CsCl-type AuTi was studied in PBEsol, where its cell volume per atom equals 17 Å3/atom. Experimentally, it has a volume of 17.23 Å³/atom (diffraction).

Within PW91, monoclinic InO₆Sc₃ (space group Cm) (remark: doubtful: it includes the strain energy of another functional's geometry) is found to have a formation energy per atom of -3.0 eV atom⁻¹.

orthorhombic O₃SrTi (space group Imma) (biaxially strained by -1.6% in the (001) plane) was studied in r²SCAN+rVV10, where its calculated lowest direct bandgap equals 2.337 eV. Experimentally, unstrained O3SrTi (Pm-3m) has a smallest direct gap of 3.85 eV (spectroscopic ellipsometry at room temperature).

Pb2AlTaO6 (space group P4/mmm) (+0.5% biaxial strain in the (001) plane) was studied in PBEsol, where its orientationally averaged effective hole mass (harmonic average) equals 0.477 m0.

trigonal HfO₉Sr₃Ti₂ (space group P3̄m1) was studied in PBE (remark: doubtful: it includes the strain energy of another functional's geometry), where its formation energy per atom equals -3.2 eV atom⁻¹.

NiAs-type TeTi was studied in r2SCAN (remark: doubtful: it includes the strain energy of another functional's geometry), where its formation energy per atom equals -0.7 eV atom⁻¹.

cubic HgSnZn₂ (space group F4̄3m) was studied in PET-OMat-S (machine-learned potential), where its lowest optical-branch frequency at the BZ center (negative for an imaginary mode) equals 30.70 cm^-1.

monoclinic O₅SbTa (space group Pm) (biaxially strained by -0.8% in the (100) plane) was studied in LDA, where its ΔE vs. the undeformed cell equals 1.694 meV per atom and its average in-plane normal stress (+ tensile, − compressive) equals -2.154 GPa.

Cu2NiSn (space group Cmcm) (+1% biaxial strain in the (001) plane) was studied in PBEsol, where its cell volume per atom equals 14 Å3/atom. When unstrained Cu2NiSn (Fm-3m) is measured, the volume is 13.26 Å³/atom (diffraction).

Within GW (G₀W₀@PBE), monoclinic AlGaN₄Y₂ (space group P2/m) is found to have a calculated band-gap energy of 1.8 eV.

Within MACE-MPA-0 (machine-learned potential), hexagonal GaTa₂ (space group P6₃/mmc) is found to have a bulk elastic modulus of 203 GPa.

Within PBEsol, rhombohedral AlGa₂InO₆ (space group R3) (R3 chemical order, 100% hetero-pairs) is found to have a total energy minus that of the R3 configuration in which 54% of pairs are unlike of 3.923 meV per atom.